Computed values

Q: What does r2SCANh give for perovskite NdScO3?
A: The elastic constant C33 is 300 GPa, the elastic constant C44 is 92.5 GPa and the elastic constant C66 is 110 GPa.

Q: What does PBEsol give for Be4B (P4/nmm, No. 129)?
A: The elastic constant C33 is 316 GPa, the elastic constant C44 is 175 GPa and the elastic constant C66 is 110 GPa.

Q: What does PBE give for calcite-type MgCO3?
A: The elastic constant C33 is 141 GPa, the elastic constant C44 is 48.8 GPa and the elastic constant C66 is 82.6 GPa.
In experiments on it, the C33 is 156 GPa (ultrasonic), the C44 is 54.8 GPa (magnesite) and the C66 is 93 GPa (Brillouin scattering).

Q: What does AM05 give for β-AgI (P63mc)?
A: The elastic constant C33 is 44.8 GPa, the elastic constant C44 is 6.2 GPa and the elastic constant C66 is 7.0 GPa.
As measured, it has a C33 of 35.4 GPa (wurtzite, 298 K), a C44 of 3.73 GPa (β, single crystal, 298 K, constant electric field) and a C66 of 3.99 GPa (wurtzite, 298 K).

Q: What does revPBE give for hcp Lu?
A: The elastic constant C33 is 87.7 GPa, the elastic constant C44 is 28.0 GPa and the elastic constant C66 is 29.2 GPa.
When it is measured, the C33 is 82.47 GPa (hcp, single crystal, 147.4 K), the C44 is 26.8 GPa (single crystal) and the C66 is 28.03 GPa (hcp, single crystal, 198 K).

Q: What does BLYP give for γ'-MoC?
A: The elastic constant C33 is 438 GPa, the elastic constant C44 is 118 GPa and the elastic constant C66 is 162 GPa.

Task: estimate the revPBE+D3 result for zinc blende BAs.
Answer: elastic constant C33 282 GPa, elastic constant C44 158 GPa and elastic constant C66 158 GPa
When it is measured, the C44 is 149 GPa (zinc blende, single crystal, 300 K, picosecond ultrasonics with literature bulk modulus).

Q: What does HSEsol give for TmPO4 (I41/amd, No. 141)?
A: The elastic constant C33 is 417 GPa, the elastic constant C44 is 88.7 GPa and the elastic constant C66 is 23.0 GPa.
As measured, it has a C44 of 67 GPa (zircon, earlier measurement) and a C66 of 16 GPa (zircon, earlier measurement).

Q: What does revPBE+D3 give for fluorite-type SrCl2 (Fm-3m)?
A: The elastic constant C33 is 68.6 GPa, the elastic constant C44 is 8.8 GPa and the elastic constant C66 is 8.8 GPa.
In experiments on it, the C44 is 9.72 GPa.

Task: estimate the optB86b-vdW result for BiCuOSe (P4/nmm, No. 129).
Answer: elastic constant C33 96.2 GPa, elastic constant C44 30.3 GPa and elastic constant C66 43.1 GPa

Task: estimate the PBE result for spinel ZnCr2O4.
Answer: elastic constant C33 250 GPa, elastic constant C44 73.3 GPa and elastic constant C66 73.3 GPa

Q: What does PBE give for ceria (CeO2) (Fm-3m)?
A: The elastic constant C33 is 332 GPa, the elastic constant C44 is 48.6 GPa and the elastic constant C66 is 48.6 GPa.
As measured, it has a C44 of 60 GPa (Brillouin scattering).

Task: estimate the vdW-DF2 result for rock-salt KCl (Fm-3m).
Answer: elastic constant C33 47.6 GPa, elastic constant C44 6.4 GPa and elastic constant C66 6.4 GPa
In experiments on KCl (Fm-3m), the C44 is 6.6 GPa (single crystal, extrapolated to 0 K).

Q: What does PBE give for eskolaite (Cr2O3)?
A: The elastic constant C33 is 324 GPa, the elastic constant C44 is 141 GPa and the elastic constant C66 is 89.3 GPa.
Experimentally, it has a C33 of 362 GPa (single crystal) and a C44 of 159 GPa (single crystal).

Task: estimate the r2SCAN0 result for EuMnO3 (Pnma).
Answer: elastic constant C33 280 GPa, elastic constant C44 106 GPa and elastic constant C66 99.2 GPa

Q: What does MS2 give for CrVO4-type InVO4?
A: The elastic constant C33 is 144 GPa, the elastic constant C44 is 45.8 GPa and the elastic constant C66 is 35.2 GPa.